Simulation summary

Compound & Symmetry & System & Functional & Remark & Result & measured \\
\hline
O3-NiO₂ & - & 2D form, 2L & rVV10 & - & CBM depth below vacuum 7.16 eV & - \\
Fe6PtNi2 & C2/m & (100) surface, 10.5 Å film & GGA-PBEsol & - & calculated electronic band gap 0.00 eV & - \\
tetragonal BIr(100) surface & P4/nmm & t_film = 12.8 Å & GGA-PBEsol & - & electron work function 5.15 eV & - \\
orthorhombic Ga₄Sr₃(010) surface & Immm & t_film = 11.8 Å & GAM & - & electron work function 2.98 eV & - \\
triclinic Ca₅Ir₂O₁₂Sr & P1 & - & LDA & doubtful: it includes the strain energy of another functional's geometry & ΔHf -2.46 eV atom⁻¹ & - \\
monoclinic Pb₄S₂Se₃Sn(010) surface & Cm & t_film = 4.2 Å & HSE & - & calculated electronic band gap 2.01 eV & - \\
monoclinic O₄VZr & C2/m & F atom occupying an O lattice site (site 2 of 4), x_F = 4.17% & r²SCAN+D3(BJ) & - & net μ_spin per cell 7 μ_B; max. atomic spin moment ms 1.573 μ_B & - \\
tetragonal MnNi₂(001) surface & I4₁/amd & t_film = 10.8 Å & HSEsol & doubtful: it includes the strain energy of another functional's geometry & specific surface energy 1.66 J m⁻² & - \\
Sr2RuRhSi2 & P-4m2 & neutral B interstitial, 24-atom cell, from the pure elements & GGA-PBEsol & - & ΔEf 1.15 eV & - \\
tetragonal Ag₂Ba₂NiO₂Se₂ & I4/mmm & Sb atom occupying a Se lattice site, on 1 of 8 sublattice sites & HISS & - & max. atomic spin moment ms 1.758 μ_B & - \\
L12 Ir₃Nb & - & Ag atom occupying a Nb lattice site, x_Ag = 12.5% & r²SCAN & - & N(E) within ~0.4 eV of EF 0.549 states/eV per atom & - \\
tetragonal Co₂CuTa & P4/mmm & neutral Co monovacancy, 32 atoms per supercell & HISS & - & N(E) within ~0.4 eV of EF 0.262 states/eV per atom & - \\
HfZr2NbN4 & I-4m2 & neutral Hf vacancy, 32-atom cell & AM05 & doubtful & N(E) within ~0.4 eV of EF 0.318 states/eV per atom & - \\
tetragonal Pt₃VZn₂ & P4/mmm & - & GGA-PBEsol & - & ΔHf -0.58 eV atom⁻¹ & - \\
monoclinic Ga₂SeTe₂(010) surface & Cc & t_film = 14.0 Å & HSE & - & calculated electronic band gap 1.51 eV & bulk Ga2SeTe2 (defect zincblende with ordered vacancy planes, F-43m): band gap 1.22 eV (optical transmission and reflectance) \\
Mg4RhCu & I422 & (100) surface, 12.6 Å film & WC & doubtful: it includes the strain energy of another functional's geometry & specific surface energy 1.52 J m⁻² & - \\
La3B2N4 & Immm & - & r²SCAN & - & lattice constant a 3.632 angstrom; b lattice parameter 6.419 angstrom; c-axis lattice parameter 11.00 angstrom & - \\
InGa2P3 & P2 & neutral O interstitial, 24-atom cell, from the pure elements & r²SCAN & - & ΔEf -1.40 eV & - \\
cubic MoNbW₂(110) surface & F4̄3m & t_film = 6.7 Å & r²SCAN & - & specific surface energy 3.28 J m⁻² & - \\
hexagonal La₂O₃ & - & Pb atom occupying a La lattice site, on 1 of 18 sublattice sites & r²SCAN & - & lattice constant a 3.930 angstrom; c-axis lattice parameter 6.140 angstrom; ⟨dNN⟩ (dopant site, 7-fold coordination) 2.590 angstrom; relative change in volume per atom -0.051 % & - \\
monoclinic Hf₅N₄O₆Zr & Cm & neutral N monovacancy (site 1 of 4), 32-atom supercell, referenced to the pure elements & r²SCAN & doubtful & ΔEf 5.02 eV & - \\
hexagonal AsCrPd & P6̄2m & P atom occupying an As lattice site (next to 6 Cr and 3 Pd), x_P = 11.1% & HSE & - & N(E) within ~0.4 eV of EF 0.176 states/eV per atom; spin polarization around the Fermi energy 11.54 %; net μ_spin per cell 29.04 μ_B; max. atomic spin moment ms 3.431 μ_B & - \\
orthorhombic Ag₆Au₅Zn(001) surface & Immm & t_film = 12.0 Å & BEEF-vdW & doubtful: it includes the strain energy of another functional's geometry & specific surface energy 0.78 J m⁻² & - \\
Sc3AsTe2 & C2/c & - & r²SCAN+SOC & - & N(E) within ~0.4 eV of EF 0.542 states/eV per atom & - \\